Computed values

compound; space group; case; observed; method; remark; result
Tl2SrPbI6; C2/m; -; -; r2SCAN meta-GGA; doubtful; m_h* (harmonic average over directions) 1.404 m_0
RhIrO4; Cmmm; (100) surface, 6.4 Å film; -; revPBE; -; average DOS within approximately ±0.2 eV of the Fermi level 0.852 states/eV per atom
ordered In0.5Ga0.5P; Pm; neutral V_In (site 2 of 3), 24-atom simulation cell; -; TPSS; doubtful; "net magnetic moment of the simulation cell (spin only) 0.259 Bohr magnetons; largest local spin magnetic moment μ_spin 0.097 Bohr magnetons"
Cd2MgZnTe4; I-4; Cu_Cd (site 2 of 2), sublattice concentration 1/8; -; MACE-MPA-0+D3(BJ) (machine-learned potential); -; substitution energy 0.94 eV
rock-salt NaBr; -; -; shear modulus = 11.6 GPa, Young's modulus = 29.26 GPa (NaCl structure, polycrystal, 298 K, Voigt-Reuss-Hill average of single-crystal constants, from single-crystal elastic constants), C11 = 38.7 GPa (rock-salt, single crystal, 293 K), C12 = 9.86 GPa (NaCl structure, single crystal, 4.2 K, adiabatic), C44 = 9.7 GPa (rock-salt, single crystal, 293 K), Poisson's ratio = 0.26 (cubic, polycrystal, 293 K); PET-OMat-S (machine-learned potential); -; "G_Hill 11.60 GPa; VRH-averaged elastic modulus E 29.36 GPa; elastic constant C11 39.75 GPa; elastic constant C12 11.40 GPa; elastic constant C44 10.15 GPa; VRH Poisson's ratio 0.265"
HfGeO4; C2/c; -; -; DFT (PBE); -; "lattice constant a 6.928 angstrom; cell length b 10.62 angstrom; length of lattice vector c 4.899 angstrom"
CoMgZn3O5; Imm2; -; -; DFT (PBE); -; "largest local spin magnetic moment μ_spin 2.561 Bohr magnetons; mixing energy relative to CoZn4O5 and CoMg4O5 in the Immm structure -2.910 meV/atom"
ordered In0.875Ga0.125Se; Pm; -; -; r²SCAN+rVV10; doubtful: it includes the strain energy of another functional's geometry; formation energy per atom -0.64 eV per atom
tetragonal SrTiO3; I4/mcm; -; "a = 5.511, c = 7.796 Å (diffraction); SrTiO3 (Pm-3m): density = 5.117 g/cm³ (single crystal)"; r2SCAN meta-GGA; -; "crystallographic density D_x 5.087 g cm⁻³; ⟨d_NN⟩ 2.103 angstrom; lattice constant a 5.528 angstrom; length of lattice vector c 7.840 angstrom; mean separation ⟨d⟩ between titanium and its 6 closest neighbors 1.959 angstrom"
SiSSe; P3m1; isolated sheet, 2-layer; -; optB88-vdW; -; calculated min. direct gap 1.174 eV
YNbO4; P21; -; -; SevenNet-l3i5 (machine-learned potential); -; "G_Hill 65.50 GPa; VRH-averaged elastic modulus E 169.7 GPa; VRH Poisson's ratio 0.296; longitudinal sound velocity v_l (polycrystalline) 6.452 km s⁻¹; transverse wave speed c_T in a polycrystalline solid 3.474 km s⁻¹; elastic Debye temperature θ_D 497.1 K"
MoSeTe; P-3m1; isolated sheet, 1-layer slab; -; PBE+D3(BJ); doubtful; ionization energy 5.47 eV
ScGe2SbSe5; P3m1; isolated sheet, 1-layer slab; -; rev-vdW-DF2; doubtful; ionization energy 5.11 eV
PtNiAl2(100) slab; I4/mmm; 6.2 Å slab; -; DFT (PBEsol); -; electron work function 4.87 eV
Cd2Zn5O7; R3m; N substituting for O (site 5 of 7), 4.76% N; -; r2SCAN meta-GGA; -; "net magnetic moment of the simulation cell (spin only) 1 Bohr magnetons; largest local spin magnetic moment μ_spin 0.341 Bohr magnetons"
MoIrCuAl6; I4mm; (100) surface, 6.0 Å film; -; r2SCAN meta-GGA; -; surface energy γ 1.48 J/m²
TaCo2Ni; R-3m; -; -; WC; -; magnetic moment per atom 0.00 Bohr magnetons per atom
Ta2S5; C2/m; -; -; vdW-DF-cx; -; average DOS within approximately ±0.4 eV of the Fermi level 0.306 states/eV per atom
MoSi2-type Hf2Cu; I4/mmm; Pt substituting for Cu, under -0.8% of biaxial strain in the (001) plane, 1 in 9; -; DFT (PBEsol); -; average DOS within approximately ±0.4 eV of the Fermi level 0.559 states/eV per atom
TiCu2; Cmcm; -; -; DFT-LDA; -; average DOS within approximately ±0.2 eV of the Fermi level 0.516 states/eV per atom
GeSi2N4; P21/m; neutral V_Si (site 2 of 2), 28-atom simulation cell; -; DFT (PBE); -; "calculated largest eigenvalue gap in the neighborhood of the Fermi level 2.855 eV; calculated energy separation between the highest filled and lowest empty states 0.000 eV"
ordered Ge0.5Si0.5O2(100) slab; P21; 4.3 Å slab; -; MS2; -; ionization energy 8.54 eV
LiBiI4(110) slab; Imma; 9.4 Å slab; -; DFT (PBEsol); -; surface energy γ 0.20 J/m²
CaF2; Fm-3m; (111) surface, 6.2 Å film; surface energy = 0.45 J/m² ((111) face, 298 K); DFT (PBE); doubtful: it includes the strain energy of another functional's geometry; surface energy γ 0.32 J/m²
MoReS4; Pmma; neutral Re_Mo, 24-atom simulation cell; -; DFT-LDA; -; average DOS within approximately ±0.4 eV of the Fermi level 0.407 states/eV per atom
Ni2Cu5(100) slab; C2/m; 11.9 Å slab; -; DFT (PBE); -; "⟨d_NN⟩ 2.483 angstrom; geometric slab thickness excluding atomic radii 11.18 angstrom; shortest nearest-neighbor distance 2.423 angstrom"
Cd2GeSiO6; R3; -; -; DFT (PBE); -; calculated band gap E_g 1.82 eV
In2Ga(010) slab; Fmmm; 4.8 Å slab; -; DFT (PBEsol); doubtful; average DOS within approximately ±0.2 eV of the Fermi level 0.644 states/eV per atom
CeTe(001) slab; Fm-3m; 12.5 Å slab; -; DFT (PBEsol); -; surface energy γ 0.52 J/m²
Fe; Fm-3m; (001) surface, 3.4 Å film; -; DFT (PBE); -; magnetic moment per atom 2.64 Bohr magnetons per atom
Sc2In; P63/mmc; -; -; DFT (PBEsol); -; average DOS within approximately ±0.2 eV of the Fermi level 1.352 states/eV per atom
Co2Pd; -; (110) film, about 7 Å thick ({100} on the underlying cubic axes); -; DFT (PBE); -; "average DOS within approximately ±0.2 eV of the Fermi level 1.061 states/eV per atom; spin polarization near the Fermi level -69.17 %; largest local spin magnetic moment μ_spin 1.943 Bohr magnetons"